Calculated properties

With PET-MAD-S 1.6+D3(BJ) (machine-learned potential), we obtain for GaLiAsCl (space group I2<sub>1</sub>2<sub>1</sub>2<sub>1</sub>, orthorhombic) (+2% equibiaxial strain in (010)) an average volume per atom of 23 Å³/atom.
Calculations on LiNa<sub>3</sub>I<sub>4</sub> (space group R-3m, rhombohedral) with PBE+D3(BJ) yield an average volume per atom of 31 Å³/atom.
With MACE-MPA-0 (machine-learned potential), we obtain for PbTiO3 (space group Amm2) an average volume per atom of 13 Å³/atom. Experiment gives PbTiO3 (P4mm) a volume of 12.62 Å³/atom (298 K, diffraction).
Calculations on InBNP (space group P3m1, trigonal) with PBE+D3 yield an average volume per atom of 17 Å³/atom.
With MACE-MPA-0 (machine-learned potential), we obtain for SnZrHfSiO<sub>8</sub> (space group Pmmm, orthorhombic) an average volume per atom of 12 Å³/atom.
With r2SCAN+D3(BJ)-ATM, we obtain for γ-GaSe (space group R3m) an average volume per atom of 25 Å³/atom. Measurements on GaSe (P63/mmc) find a volume of 24.13 Å³/atom (diffraction).
Calculations on SnPbO<sub>2</sub> (space group P4/nmm, tetragonal) with vdW-DF-C09 yield an average volume per atom of 19 Å³/atom.
With GGA-PBEsol, we obtain for SiC (space group Amm2) (+2% biaxial strain in the (001) plane) an average volume per atom of 11 Å³/atom. As measured, unstrained SiC (24-layer polytype, R3m) has a volume of 10.37 Å³/atom (diffraction).
Calculations on Fe<sub>12</sub>DyBe (space group Fm-3c, cubic) with GGA-PBE yield an average volume per atom of 13 Å³/atom.
Calculations on C15 Al<sub>2</sub>Sc with WC yield an average volume per atom of 18 Å³/atom.
With PET-OMAD-S (machine-learned potential), we obtain for AlN (space group F-43m) (+1% biaxial strain in the (111) plane) an average volume per atom of 11 Å³/atom. Measurements on unstrained AlN (P63mc) find a volume of 10.43 Å³/atom (diffraction).
Calculations on Pt<sub>3</sub>Ni<sub>3</sub>Zr<sub>4</sub>Hf<sub>2</sub>Ge<sub>6</sub> (space group P-4m2, tetragonal) with GGA-PBEsol yield an average volume per atom of 18 Å³/atom.